First-principles data

| crystal | symmetry | case | theory | remark | result | experiment |
|---|---|---|---|---|---|---|
| lanthanum thorium platinum silicide (LaThPt4Si4) | C2/m | neutral silicon vacancy (site 2 of 2), pure-element reservoirs, 30-atom supercell | MACE-MPA-0 (machine-learned potential) | - | E_form 1.95 eV | - |
| θ-Al2O3 | C2/m | - | r²SCAN | - | average volume per atom 9.4 A^3/atom | volume 9.37 Å³/atom (diffraction) |
| LuSn2 | Cmcm | (001) surface, 8.5 Å film | HSE | doubtful: it includes the strain energy of another functional's geometry | specific surface energy 0.92 J/m2 | - |
| HfSe2TaTe2 | Cm | 2D form, 2-layer stack | optB86b-vdW | - | N(E) within ~0.2 eV of E_F 0.490 states/eV per atom | - |
| copper zinc gallium telluride (CuZn2GaTe4) | I-42m | selenium on the tellurium site, 1-in-20 replacement | r2SCAN+D4 | - | substitution energy E_sub -0.40 eV | - |
| hafnium vanadium germanide (HfVGe) | P4/nmm | (100) surface, 14.6 Å thick | vdW-DF3-opt1 | - | N(E) within ~0.2 eV of E_F 0.690 states/eV per atom | - |
| sodium nickel oxide (NaNiO2) | Pmmn | - | r²SCAN | - | N(E) within ~0.2 eV of E_F 0.237 states/eV per atom | - |
| CaCs2S2Se2Zn2 | C2/m | - | r²SCAN | - | G_H 18.15 GPa; Hill-averaged Young's modulus 44.87 GPa; mixing enthalpy with respect to C2/m Cs2CaZn2S4 and C2/m Cs2CaZn2Se4 12.15 meV per atom; Poisson's ratio (Voigt–Reuss–Hill average) 0.236; longitudinal wave speed c_L in a polycrystal 3.492 km s⁻¹; polycrystalline transverse sound velocity 2.053 km s⁻¹ | - |
| niobium manganese arsenide (NbMnAs) | P-62m | (10-10) surface, 16.7 Å thick | GGA-PBEsol | not the ground state; doubtful | average nearest-neighbor distance 2.474 Å; slab thickness d between the centres of the outermost atoms 15.22 Å; separation of the closest pair of atoms 2.354 Å | - |
| titanium zinc nitride (Ti3Zn2N) | P4132 | - | HISS | - | N(E) within ~0.4 eV of E_F 0.672 states/eV per atom | - |
| strontium lanthanum niobium nitride (Sr2LaNbN4) | Pmn21 | neutral nitrogen vacancy (site 1 of 3), calculated in a cell of 32 atoms | GGA-PBEsol | doubtful: differences from other cells or methods may come from unequal k-meshes, smearings or other settings | maximum atom-resolved spin moment 0.033 Bohr magnetons | - |
| rubidium magnesium silver telluride (RbMgAgTe2) | - | (100)-oriented slab, t ≈ 9 Å, outermost Te atoms replaced with Se | LDA+SOC | - | theoretical direct band gap 1.071 eV | - |
| calcium ruthenium carbide (CaRu2C2) | I4/mmm | (100) surface, 7.5 Å thick | GGA-PBEsol | - | N(E) within ~0.2 eV of E_F 0.335 states/eV per atom | - |
| AgBaNaS4Sn | I-4 | neutral sulfur vacancy, pure-element reservoirs, 32-atom supercell | HSE | doubtful: it includes the strain energy of another functional's geometry | E_form 1.67 eV | - |
| intermetallic MoCo5 | P-62m | - | HSE | - | N(E) within ~0.2 eV of E_F 0.464 states/eV per atom; spin polarisation in the vicinity of the Fermi level -9.16 %; maximum atom-resolved spin moment 2.016 Bohr magnetons | - |
| Cd2Hg2SeTe3 | P-4m2 | - | r²SCAN | - | E_f -0.42 eV atom⁻¹ | - |